Calculated properties

crystal; space group; system; theory; remark; result; lab value
LiScAlBiO6; R3; -; MACE-MPA-0+D3(BJ) (machine-learned potential); -; bulk modulus K 134 GPa; -
SnReS3Se; P3m1; -; rVV10; -; cell volume per atom 21.5 Å³/atom; -
Sc₃C; R3̄m; -; MACE-MPA-0 (machine-learned potential); -; heat of formation -0.30 eV/atom; -
LaRuP; P4/nmm; -; GGA-PBEsol; -; "density of states N(E) averaged over approximately EF ± 0.2 eV 0.228 states/eV per atom; VRH shear modulus G 43.21 GPa; Young's modulus (Voigt–Reuss–Hill average) 102.6 GPa; second-order elastic constant C11 204.6 GPa; second-order elastic constant C12 85.72 GPa; second-order elastic constant C13 30.89 GPa"; -
Ge2Si3C3; Pm; -; rVV10; -; heat of formation 0.30 eV/atom; -
LiTaTi₂; P4/mmm; on the lattice of Ti2TaZn; GGA-PBEsol; -; "basal-plane ρλ 7.329 10⁻¹⁶ Ω m²; ρ0 × λ (∥ c) 12.81 10⁻¹⁶ Ω m²"; -
Au₃AgLa; Imm2; -; mBEEF; -; heat of formation -0.60 eV/atom; -
hexagonal zinc telluride; P6₃mc; -; MACE-MPA-0 (machine-learned potential); without LO-TO splitting; highest phonon wavenumber at q = 0 (without LO–TO splitting) 167 cm^-1; ZnTe (zinc blende, F-43m): highest zone-centre phonon 177 cm⁻¹ (single crystal, 300 K, off-resonance Raman)
Cr3Si-type trimolybdenum silicide; -; on the lattice of Ti3Si; GGA-PBEsol; without LO-TO splitting; highest phonon wavenumber at q = 0 (without LO–TO splitting) 307 cm^-1; -
Cd₅ZnTe₆; R3; -; r²SCAN; doubtful; static εr 10.4; -
GaFe₆Ge; P4/mmm; -; AM05; -; net spin moment 1.69 μB per atom; -
Al₃Ge; Fm3̄m; -; PET-OMat-S (machine-learned potential); -; cell volume per atom 17.6 Å³/atom; -
rock-salt gallium nitride; Fm3̄m; +1% uniaxial strain along [001]; LDA; -; calculated band gap 0.52 eV; unstrained GaN (wurtzite, P63mc): band gap 3.3 eV
HfAg₂LiNaS₄; P4̄2m; +1% biaxial strain in the (001) plane; r²SCAN; without LO-TO splitting; highest phonon wavenumber at q = 0 (without LO–TO splitting) 441 cm^-1; -
Mg₂Ca₂Sr₂SbAsP₂; Cm; -; MACE-MPA-0 (machine-learned potential); -; heat of formation -1.02 eV/atom; -
rubidium hexafluororuthenate(V) (RbRuF₆); R3̄m; -; MACE-MPA-0 (machine-learned potential); -; lowest zone-centre optic mode frequency (negative when imaginary) 39.37 cm^-1; -
CaGaInS4; P4/nbm; -; SevenNet-0 (machine-learned potential); -; "VRH shear modulus G 8.74 GPa; Young's modulus (Voigt–Reuss–Hill average) 24.20 GPa; second-order elastic constant C11 37.54 GPa; second-order elastic constant C12 36.22 GPa; second-order elastic constant C13 18.10 GPa; second-order elastic constant C33 108.0 GPa"; -
GaTlSSe; C2/m; +1.5% uniaxial strain along [100]; r2SCAN+rVV10; -; cell volume per atom 24.4 Å³/atom; -
BiInRb₂I₆; R3; at 4 GPa; r²SCAN; without LO-TO splitting; highest phonon wavenumber at q = 0 (without LO–TO splitting) 138 cm^-1; -
VTiSi₂; Pmn2₁; -; GGA-PBEsol; -; lowest zone-centre optic mode frequency (negative when imaginary) 181.2 cm^-1; -
AlGa₃SeTe₃S₂; Cm; -; GGA-PBEsol; -; heat of formation -0.45 eV/atom; -
ZnHgS₂; Pna2₁; +2% biaxial strain in the (001) plane, other dimensions held; GGA-PBEsol; -; calculated minimum direct band gap 0.586 eV; -
K2GaBiO4; P2/m; -; HISS+SOC; -; lowest zone-centre optic mode frequency (negative when imaginary) -133.7 cm^-1; -
AlBN₂; Pmn2₁; at 16 GPa; r²SCAN; -; calculated minimum direct band gap 5.303 eV; -
MoWTi₂S₂Se₆; Pmm2; +1% biaxial strain in the (010) plane; r2SCAN+D3(BJ); -; calculated band gap 0.00 eV; -
VNbO₅; Ama2; -; r2SCAN+D3(BJ)-ATM; -; "lowest zone-centre optic mode frequency (negative when imaginary) -51.22 cm^-1; mean electronic dielectric constant ε∞ 3.405; orientationally averaged refractive index in the long-wavelength limit 1.845"; -
Cd₅Be₃S₈; R3m; -; PET-MAD-S 1.6 (machine-learned potential); -; "VRH shear modulus G 21.12 GPa; Young's modulus (Voigt–Reuss–Hill average) 57.28 GPa; second-order elastic constant C11 86.50 GPa; second-order elastic constant C12 48.47 GPa; second-order elastic constant C13 47.51 GPa; second-order elastic constant C33 152.5 GPa"; -
Hf₃S; R3̄c; -; GGA-PBEsol; -; density of states N(E) averaged over approximately EF ± 0.2 eV 0.629 states/eV per atom; -
VSi; Pnma; -; r2SCAN+rVV10; doubtful: it includes the strain energy of another functional's geometry; heat of formation -0.43 eV/atom; -
Mo₂Si₃C₅; R3m; -1% uniaxial strain along [0001]; HSE; -; calculated band gap 0.00 eV; -
TeO2; C2; at 1.5 GPa; GGA-PBEsol; -; "lowest zone-centre optic mode frequency (negative when imaginary) 114.1 cm^-1; Tr(κL)/3 at 300 K 2.478 W m-1 K-1; isotropic average of the lattice thermal conductivity tensor at 300 K in the absence of isotopic disorder 2.486 W m-1 K-1"; TeO2 (paratellurite, P41212) at ambient pressure: thermal conductivity 3 W/(m K) (single crystal)
In₂AuPd; P4/mmm; at 5 GPa; GGA-PBEsol; without LO-TO splitting; highest phonon wavenumber at q = 0 (without LO–TO splitting) 165 cm^-1; -